Computed values

Crystal & Space group & Case & Method & Remark & Result & measured \\
\hline
WSSe & - & sheet, two layers, parallel, S over W & PBE+D3(BJ) & doubtful & electron affinity χ 3.27 eV & - \\
AgGaSTe & #156 & - & DFT (PBE) & - & electronic DOS in a window of about ±0.4 eV centered on the Fermi energy 0.373 states/eV per atom & - \\
RbSnBr3 & Pm-3m & - & DFT-LDA & doubtful: the gap is so narrow that the bands may be inverted & directional harmonic mean hole mass ⟨1/m$_h$*⟩⁻¹ 0.021 m_0 & - \\
TaSe$_2$ & - & free-standing 2D crystal, 2L, θ = 180°, Se atop Se & LDA (VWN) & - & electronic DOS in a window of about ±0.2 eV centered on the Fermi energy 0.820 states/eV per atom & - \\
BaSrCl$_4$ & #59 & 2/2 SL & DFT-LDA & - & arithmetic mean of the Voigt and Reuss shear moduli 14.35 GPa; polycrystalline Young's modulus (Hill) 38.72 GPa; isotropic Poisson ratio (VRH) 0.349; polycrystalline P-wave velocity 4.160 km s⁻¹; v$_t$ (polycrystal) 2.003 km s⁻¹; Θ$_D$ (elastic) 219.8 K & - \\
HgSiN2 & P3m1 & - & DFT (PBEsol) & doubtful & electronic DOS in a window of about ±0.4 eV centered on the Fermi energy 0.109 states/eV per atom & - \\
TiVCrN3 & P-3m1 & - & DFT (r2SCAN) & - & electronic DOS in a window of about ±0.4 eV centered on the Fermi energy 0.549 states/eV per atom; DOS spin polarization near E$_F$ 36.11 %; largest on-site spin moment 2.369 Bohr magnetons & - \\
BaSrHfZrO$_6$ & #166 & 2/2 SL & DFT (PBE) & - & theoretical energy band gap 3.52 eV & - \\
In3GaSe2S2 & P3m1 & - & PET-OMat-S+D3(BJ) (machine-learned potential) & - & volume per atom 26.6 Å³ per atom & - \\
Pb$_2$HfTiN$_4$ & #8 & 1/1 SL & DFT (PBE) & doubtful: it includes the strain energy of another functional's geometry & formation energy -0.78 eV per atom & - \\
Sn4SSe2Te & Pm & - & rev-vdW-DF2 & - & mean nearest-neighbour (NN) separation for tin 2.730 angstrom & - \\
SrNaHg$_2$ & #225 & - & DFT (r2SCAN) & - & volume per atom 28.3 Å³ per atom & - \\
HfSiO$_4$ & #65 & - & SevenNet-l3i5 (machine-learned potential) & - & volume per atom 10.3 Å³ per atom & HfSiO4 (I41/amd): volume 10.73 Å³/atom (diffraction) \\
TaS$_2$ & - & free-standing 2D crystal, parallel bilayer, S-on-S stacking & DFT-LDA & - & vacuum work function 6.20 eV & - \\
Sb$_2$SeTe$_2$ & - & free-standing 2D crystal & PBE+D3(BJ) & - & a-axis length 4.160 angstrom; average nearest-neighbor distance 2.947 angstrom; thickness d from the bottommost to the topmost atom 7.285 angstrom & - \\
cinnabar-type CdTe & - & - & DFT (PBE) & - & volume per atom 32.3 Å³ per atom & CdTe (F-43m): volume 34.01 Å³/atom (diffraction) \\